Computed values

## triclinic Fe₉Ga₇O₂₄ (P1)
r2SCAN meta-GGA results
ΔH_f: -1.83 eV/atom

## monoclinic mercuric tungstate (C2/c)
r2SCAN+U results
ΔH_f: -1.65 eV/atom
measured: formation enthalpy -937 kJ/mol (298 K)

## NaInW2O8 (P2/c)
r2SCAN meta-GGA results
volume: 12.3 Å³/atom
measured: volume 12.27 Å³/atom (diffraction)

## (151)-oriented orthorhombic Mn₂B₃ surface (Cmcm)
r2SCAN meta-GGA results
electron work function: 4.55 eV

## hexagonal Sc₆Co₂Ge (P6̄2m)
r2SCAN meta-GGA results
modulus of elasticity in shear: 23 GPa
modulus of elasticity in tension: 63 GPa

## rhombohedral Zr₃Co₈Cu (R3̄m)
r2SCAN meta-GGA results
remark: the magnetic order is undecided
net spin moment: 0.00 μB per atom

## beta-Ga2Se3 (Cc)
r2SCAN meta-GGA results
calculated density: 4.95 g/cm^3
E_hull (compound itself excluded from the hull): -21 meV atom⁻¹
cohesive energy: 3.36 eV/atom
measured: Ga2Se3 (phase not stated): cohesive energy 3.37 eV per atom (heats of formation)

## hexagonal Dy₅Pb₃N (P6₃/mcm)
r2SCAN+rVV10 results
remark: 4f moments left out
net spin moment: 0.00 μB per atom

## (111̄)-oriented monoclinic Hg₄SiS₆ surface (Cc)
r2SCAN meta-GGA results
surface energy: 0.26 J/m^2

## rhombohedral Ba₃Ti₄O₉ (R3̄m)
HSE06 hybrid DFT results
largest atom-resolved magnetic moment: 0.65 Bohr magnetons
J_s: 0.00 T
energy advantage of parallel spin alignment over the best alternative arrangement: -6 meV per magnetic atom

## orthorhombic hafnium titanate (P2₁2₁2)
HSE06 hybrid DFT results
calculated energy band gap: 4.38 eV
measured: HfTiO4 (orthorhombic, Pbcn): optical gap 3.42 eV (film, as deposited, indirect allowed transition, XPS Hf:Ti 0.48:0.52, optical absorption)

## SrIr2P2 (P3221), (10-11) surface
r2SCAN meta-GGA results
surface energy: 1.39 J/m^2

## orthorhombic Cd₄Te₃Se (Pmn2₁)
r2SCAN+rVV10 results
net spin moment: 0.00 μB per atom

## antiperovskite Sr₃SbN
G₀W₀@r2SCAN (with r2SCAN's spin-orbit coupling added) results
minimum vertical band gap from one-shot GW with spin-orbit coupling: 1.13 eV
calculated E_g,dir − E_g (G0W0+SOC): 0.00 eV

## monoclinic CoTeO₄ (P2₁/c)
HSE06 hybrid DFT results
calculated smallest direct gap: 2.15 eV
calculated density: 6.22 g/cm^3
E_hull (compound itself excluded from the hull): -68 meV atom⁻¹
measured: band gap 2.42 eV (dirutile-type monoclinic, optical absorption spectroscopy)

## Li3SrCuN2 (I41md)
r2SCAN meta-GGA results
modulus of elasticity in shear: 37 GPa
modulus of elasticity in tension: 95 GPa